C14H18O12S2Zn (P-1): theory against experiment

Volume: experiment: 9.61 Å³/atom (295 K, diffraction) | calculated: r2SCAN+rVV10 9.11 Å³/atom